ordered In0.75Al0.25N (Cm), +0.75% (001) biaxial strain
functional: GFN1-xTB (tight binding)
volume: 16 Å³/atom

fluorite-type Al2Cu, +1.5% (001) biaxial strain
functional: PET-OMat-S (machine-learned potential)
volume: 16 Å³/atom
experiment: unstrained Al2Cu (I4/mcm): volume 14.96 Å³/atom (diffraction)

HfTiIr2Si4 (Pm), P = 1.5 GPa
functional: MACE-MPA-0 (machine-learned potential)
remark: doubtful: it relaxed to a cell whose proportions differ from the given one's by over 8%
volume: 15 Å³/atom

Sn6C5Ge (P3m1)
functional: rev-vdW-DF2
volume: 18 Å³/atom

InGa2Al3Sb6 (Pm)
functional: PBEsol
volume: 30 Å³/atom

SnZnS2 (P-6m2)
functional: r²SCAN+rVV10+SOC
volume: 27 Å³/atom

Bi2RuLaO6 (R3)
functional: PBEsol
volume: 15 Å³/atom

Hg3Bi2S2Cl8 (C2/m), -1% (001) biaxial strain
functional: PBE+D3(BJ)
volume: 27 Å³/atom
experiment: unstrained Hg3Bi2S2Cl8 (C2/m): volume 26.40 Å³/atom (293 K, diffraction)

LaI3 (P63/m)
functional: r2SCAN
volume: 41 Å³/atom

LaVO3 (Pm-3m)
functional: AM05
volume: 11 Å³/atom
experiment: volume 11.96 Å³/atom (diffraction)

rock-salt HfC (Fm-3m)
functional: PBE
volume: 13 Å³/atom

Ti4In2NO (P-3m1)
functional: r2SCAN
volume: 14 Å³/atom

Pb2HfTiO6 (I4mm)
functional: r2SCAN
volume: 13 Å³/atom

Co4HfZrSi4 (Cmmm)
functional: PET-OMat-S (machine-learned potential)
volume: 13 Å³/atom

YSc3AlN5 (Imm2), +1.2% (010) biaxial strain
functional: MACE-MPA-0 (machine-learned potential)
volume: 12 Å³/atom

ordered Mg0.5Zn0.5O (P3m1), +1% (0001) biaxial strain
functional: PBE
volume: 12 Å³/atom

CdBe4S4Te (R3m)
functional: PBE
volume: 18 Å³/atom

Cr2Au3TlPb10 (C2)
functional: PBE
volume: 28 Å³/atom

ordered Sn0.125Si0.875C (R3m)
functional: PBE
volume: 11 Å³/atom

AlB6N7 (Fmm2), P = 1 GPa
functional: r²SCAN+D3(BJ)
volume: 9 Å³/atom

CsMnZn3F9 (P-6c2)
functional: PBE+U
volume: 20 Å³/atom

HfPtSe4 (C2/m), -1% (100) biaxial strain
functional: r²SCAN+D3(BJ)
volume: 23 Å³/atom

Si5P6O25 (R-3)
functional: PET-OMat-S (machine-learned potential)
volume: 12 Å³/atom

V3Sb2Se3 (P-62m)
functional: PBEsol
volume: 19 Å³/atom